r²SCAN run on GeTi3O8 (P2/m) (remark: without LO-TO splitting) finished: top optical phonon = 825 cm⁻¹
BEEF-vdW run on Hg2Br3I (Cm), at a pressure of 0.5 GPa (remark: without LO-TO splitting) finished: top optical phonon = 229 cm⁻¹
r2SCAN+rVV10 run on Hf2SSe2Te (P3m1) (remark: without LO-TO splitting) finished: top optical phonon = 291 cm⁻¹
GGA-PBEsol run on LiAgZnSiSe3Te (P1) (remark: without LO-TO splitting) finished: top optical phonon = 411 cm⁻¹
PET-OMat-S (machine-learned potential) run on LaTiC (Pmmn) (remark: without LO-TO splitting) finished: top optical phonon = 535 cm⁻¹
EAM (force field) run on Ti4PdAg intermetallic (Cmmm) (remark: doubtful: it relaxed to a cell whose proportions differ from the given one's by over 8%; without LO-TO splitting) finished: top optical phonon = 272 cm⁻¹
GGA-PBEsol run on scandium zirconium gallium oxide (Sc2ZrGaO) (P4/mmm) (remark: without LO-TO splitting) finished: top optical phonon = 547 cm⁻¹
r²SCAN run on chalcopyrite ZnGeAs2, +3.6% equibiaxial strain in (110) (remark: without LO-TO splitting) finished: top optical phonon = 261 cm⁻¹ [observed: unstrained ZnGeAs2 (I-42d): highest zone-centre phonon = 276 cm⁻¹ (room-temperature micro-Raman)]